Q: What does LDA give for ScAlO3 [C2/m, #12] (remark: doubtful)?
A: The m_e* is 1.38 m₀.

Task: estimate the PBEsol result for YGaAl2N4 [P-42m, #111] (fixed InGaAl2N4 cell).
Answer: average nearest-neighbor distance ⟨d_NN⟩ 1.940 Å and Y-site bond length averaged over the 4 nearest neighbours 2.145 Å

Task: estimate the GFN1-xTB (tight binding) result for Mo6InS8 Chevrel phase (-1.5% (0001) biaxial strain).
Answer: V/N 18 A^3/atom

When unstrained CeO2 (cubic fluorite, Fm-3m) is measured, the smallest direct gap is 3.27 eV (powder, UV-vis absorption).
Task: estimate the PBE+SOC result for fluorite CeO2 (+0.5% (111) biaxial strain).
Answer: theoretical lowest direct band-gap energy E_dir 1.931 eV

Task: estimate the PBE result for Fe7Co [P2/m, #10] (+0.8% (100) biaxial strain).
Answer: total magnetic moment per atom 2.3 μ_B/atom

Task: estimate the r²SCAN result for Y3TiO6 [P-62m, #189] (+2.25% (0001) biaxial strain).
Answer: total magnetic moment per atom 0.1 μ_B/atom

Q: What does r²SCAN give for CsNaNb2O6 [P4/mmm, #123]?
A: The theoretical lowest direct band-gap energy E_dir is 1.889 eV.

When MnPd (CuAuI type, P4/mmm) is measured, the ordered moment is 4.4 μB (for Mn, 298 K, neutron diffraction).
Q: What does r²SCAN give for MnPd [Pm-3m, #221]?
A: The mean density of states in a window of roughly ±0.4 eV centred on E_F is 0.473 states/eV per atom and the maximum atom-resolved spin moment is 4.037 μB.

Q: What does rVV10 give for GeBi2Ga2Te7 [P-3m1, #164] (fixed GeBi2Sb2Te7 cell)?
A: The mean density of states in a window of roughly ±0.4 eV centred on E_F is 0.388 states/eV per atom, the C11 is 16.90 GPa, the C12 is 45.40 GPa, the C13 is 11.09 GPa, the C33 is 17.39 GPa and the C44 is 2.09 GPa.

Task: estimate the PBEsol result for YPb3 [Pm-3m, #221].
Answer: Hill-averaged Poisson ratio 0.395

Q: What does PBE give for WNbSi4 [Cmmm, #65]?
A: The calculated density is 7.585 g/cm³, the average nearest-neighbor distance ⟨d_NN⟩ is 2.662 Å, the length of lattice vector a is 4.603 Å, the b is 8.037 Å, the unit cell dimension c is 4.605 Å and the Nb-site bond length averaged over the 10 nearest neighbours is 2.666 Å.

Q: What does PBE give for Li2CuS2 [P-4m2, #115] (P-4m2 chemical order, 67% hetero-pairs)?
A: The length of lattice vector a is 3.828 Å, the unit cell dimension c is 5.920 Å, the calculated density is 2.709 g/cm³ and the average nearest-neighbor distance ⟨d_NN⟩ is 2.381 Å.

Task: estimate the SevenNet-l3i5+D3(BJ) (machine-learned potential) result for Ba2ZrHfO6 [P4/mmm, #123].
Answer: V/N 15 A^3/atom

Q: What does PET-OMat-S (machine-learned potential) give for TiRuNiPt [P4mm, #99]?
A: The V/N is 14 A^3/atom.

Q: What does PBE give for Hf2S3O [P2_1, #4] (+1.2% (001) biaxial strain)?
A: The V/N is 19 A^3/atom.

Task: estimate the SevenNet-l3i5 (machine-learned potential) result for ReTeMoO9 [Amm2, #38].
Answer: V/N 16 A^3/atom